Simulation summary

Q: What does GGA-PBEsol give for a thin film exposing the (10-10) face of tantalum nitride (TaN) (≈8-Å-thick layer)?
A: The density of states within about 0.2 eV of the Fermi energy is 0.374 states/eV per atom.

Task: estimate the WC result for the (0 1 0) facet of γ-cesium lead iodide (slab thickness = 7.3 Å).
Answer: VBM depth below vacuum 5.97 eV
When CsPbI3 (orthorhombic perovskite, Pnma) is measured, the ionisation energy is 6.25 eV (film, UPS with fitted band onset).

Task: estimate the r²SCAN+D3(BJ) result for the (0 1 0) facet of monoclinic ordered Mg0.5Zn0.5O [#12] (slab thickness = 4.5 Å).
Answer: CBM depth below vacuum 3.92 eV

Task: estimate the GGA-PBE result for Au3Ag2Cu7 [P-4m2] (remark: doubtful: it includes the strain energy of another functional's geometry).
Answer: E_f 0.01 eV per atom

Task: estimate the GGA-PBEsol result for the (11-20) surface of ScGaN2 [P3m1] (10.2 Å film).
Answer: CBM depth below vacuum 2.24 eV

Task: estimate the GGA-PBEsol result for the (11-20) facet of WC-type niobium nitride (slab thickness = 11.8 Å).
Answer: work function 4.13 eV
Measurements on NbN (phase not stated) find a work function of 3.92 eV.

Q: What does MACE-MPA-0 (machine-learned potential) give for P substituting for S (site 4 of 5) in 15R-ZnS [R3m] (1 in 20)?
A: The substitution energy is 1.61 eV.

Task: estimate the PBE+D3 result for monoclinic BiSbTe3 [#12] (remark: doubtful: the gap is so narrow that the bands may be crossed or inverted).
Answer: calculated direct band gap 0.142 eV

Q: What does PET-OMat-S (machine-learned potential) give for the (1 0 0) facet of rutile vanadium dioxide [#136] (slab thickness = 4.6 Å)?
A: The surface energy is 1.00 J/m².

Q: What does PBE+D3(BJ) give for Bi substituting for Sn (site 1 of 2) in SnPtS4 [P3m1] (1 in 6)?
A: The substitution energy is 1.32 eV.

Task: estimate the LDA result for a sheet of GaTe [R3m] (3 layers) (remark: doubtful: it includes the strain energy of another functional's geometry).
Answer: cleavage energy Ecl 0.19 J/m²

Task: estimate the GGA-PBE result for the (11-20) facet of rhombohedral Lu2PBi [#166] (slab thickness = 4.0 Å).
Answer: calculated energy gap 0.71 eV

Q: What does RPBE give for tetragonal ZrCuSiAs [#129]?
A: The calculated energy gap is 0.00 eV.

Q: What does GGA-PBE give for the point defect Mo_W in alpha-tungsten carbide (with 25% molybdenum)?
A: The lattice constant a is 2.919 Å, the unit-cell parameter c is 2.841 Å, the avg. dopant–NN distance (6 neighbors) is 2.206 Å and the relative change in volume per atom is -0.300 %.

Task: estimate the PET-MAD-S 1.6 (machine-learned potential) result for the point defect Bi_S (site 1 of 3) in monoclinic ordered InSe0.25S0.75 [#6] (sublattice concentration 1/12) (remark: doubtful: it relaxed to a cell whose proportions differ from the given one's by over 8%).
Answer: substitution energy 2.41 eV

Task: estimate the SevenNet-l3i5 (machine-learned potential) result for Al2CO [R3m].
Answer: min. optical phonon freq. at Γ (imag. as negative) 182.6 1/cm